Computed values

Q: What does r2SCAN meta-GGA give for Pa2AsON (P3m1)?
A: The electrons per atom (filled shells, As 4p) is 3.4, the band centre from the Fermi level (filled shells, As 4p) is -2.83 eV, the electrons per atom (filled shells, O 2p) is 4.5, the band centre from the Fermi level (filled shells, O 2p) is -6.41 eV, the electrons per atom (filled shells, N 2p) is 3.7 and the band centre from the Fermi level (filled shells, N 2p) is -4.32 eV.

Q: What does r2SCAN meta-GGA give for Pt3In8Ga (Pm-3m)?
A: The volume is 22.3 Å³/atom.

Q: What does r2SCAN meta-GGA give for RbNbF5 (C2/c)?
A: The hole mass (along c) is 1.5 m_e.

Task: estimate the r2SCAN+rVV10 result for C7H7N3 (Pca2_1).
Answer: electron effective mass 1.80 m_e

Q: What does r2SCAN meta-GGA give for Li13Si4 (Pbam)?
A: The unscreened plasma energy of free electrons is 2.22 eV, the least unscreened plasma energy over polarisations is 1.32 eV, the lowest plasmon is 13.12 eV, the sunlight absorbed by an opaque piece is 60 %, the daylight through a 10 nm film is 32 % and the width of hyperbolic range is 0.38 eV.

Task: estimate the r2SCAN+rVV10 result for TlBaTaS4 (P21/m).
Answer: mean Bader charge (Tl) 0.68 e, mean Bader charge (Ba) 1.51 e, mean Bader charge (Ta) 2.03 e and mean Bader charge (S) -1.05 e

Task: estimate the r2SCAN meta-GGA result for TiNb6V (Cmmm).
Answer: magnetisation 0.034 T and spin polarisation at Fermi level -11 %

Q: What does r2SCAN meta-GGA give for FeNiRhCu (F-43m)?
A: The interband ε2 (3 eV) is 14 and the interband ε2 (5 eV) is 5.6.

Q: What does r2SCAN meta-GGA give for HfNbNi6 (P-6m2)?
A: The resistivity times mean free path along worst axis is 28.8 ×10⁻¹⁶ Ω m².

Q: What does r2SCAN+rVV10 give for Dy(IO3)3·2H2O (P-1)?
A: The volume is 12.2 Å³/atom.
Experimentally, Dy(IO3)3·2H2O (P-1) has a volume of 13.26 Å³/atom (293 K, diffraction).

Task: estimate the r2SCAN+rVV10 result for RbPaSe2S (P4/mmm).
Answer: mean Bader charge (Rb) 0.85 e, mean Bader charge (Pa) 2.23 e, mean Bader charge (Se) -1.01 e and mean Bader charge (S) -1.06 e

Task: estimate the r2SCAN meta-GGA result for Li2UZr2S6 (C2/m).
Answer: states at Fermi level with spin-orbit coupling 0.35 per eV per atom

Q: What does r2SCAN meta-GGA give for Hf3Fe2Pd2As4 (Pm)?
A: The volume is 17.3 Å³/atom.

Q: What does r2SCAN meta-GGA give for Zr3NbAl12 (P4mm)?
A: The plasma frequency is 3.77 eV, the rms Fermi velocity is 5.80 ×10⁵ m/s, the resistivity times mean free path is 23.1 ×10⁻¹⁶ Ω m², the lowest plasma frequency is 2.67 eV, the highest plasma frequency is 4.21 eV and the resistivity times mean free path along best axis is 18.7 ×10⁻¹⁶ Ω m².

Q: What does r2SCAN meta-GGA give for NaLa(SeO4)2 (P-1)?
A: The electrons per atom (filled shells, La 5d) is 1.0, the band centre from the valence band top (filled shells, La 5d) is -3.09 eV, the electrons per atom (filled shells, La 4f) is 0.2, the band centre from the valence band top (filled shells, La 4f) is -1.91 eV, the electrons per atom (filled shells, Se 4p) is 1.4 and the band centre from the valence band top (filled shells, Se 4p) is -5.18 eV.

Task: estimate the HSE06 hybrid DFT result for VO(H2PO4)2 (P4/ncc).
Answer: sizes of the largest moments within atomic spheres (V) 0.73 μB and sizes of the largest moments within atomic spheres (O) 0.11 μB

Q: What does r2SCAN meta-GGA give for Ti5In4 (I4/mmm) (remark: metallic, and in good metals electrons carry most of the heat)?
A: The bulk over shear modulus is 2.39, the longitudinal sound speed is 4.73 km/s, the transverse sound speed is 2.45 km/s, the mean sound speed is 2.74 km/s, the Debye temperature is 306 K and the minimum lattice thermal conductivity is 0.75 W/(m K).

Task: estimate the r2SCAN meta-GGA result for Ti2Pt3Zn2 (R-3m).
Answer: states at the Fermi level 0.49 per eV per atom

Task: estimate the r2SCAN+rVV10 result for Zr2I3Cl3 (Amm2).
Answer: hole mass (along a) 0.11 m_e, hole mass (along c) 15 m_e and hole mass (along b) 36 m_e

Task: estimate the HSE06 hybrid DFT result for GdNi2O4 (Fd-3m).
Answer: calculated gap of one spin 5.09 eV

Q: What does r2SCAN meta-GGA give for La3NiRh (C2/m)?
A: The permittivity at 633 nm (ε1) is -2.3 and the permittivity at 633 nm (ε2) is 20.

Task: estimate the r2SCAN meta-GGA result for Zr3In7 (C2/m).
Answer: mean Bader basin volume (Zr) 18.0 Å³ and mean Bader basin volume (In) 24.0 Å³

Q: What does r2SCAN+rVV10 give for Ga2Te2Se (Cc)?
A: The elastic constant (C44) is 21.0 GPa, the elastic constant (C55) is 18.9 GPa, the elastic constant (C66) is 13.1 GPa, the elastic constant (C15) is 0.9 GPa, the elastic constant (C25) is -1.1 GPa and the elastic constant (C35) is 2.8 GPa.

Q: What does r2SCAN meta-GGA give for LaCo2Zn2 (C2/m)?
A: The states at the Fermi level per eV per atom of its element (La 5d) is 0.45, the states at the Fermi level per eV per atom of its element (La 4f) is 0.083, the states at the Fermi level per eV per atom of its element (Co 3d) is 0.56 and the states at the Fermi level per eV per atom of its element (Zn 3d) is 0.012.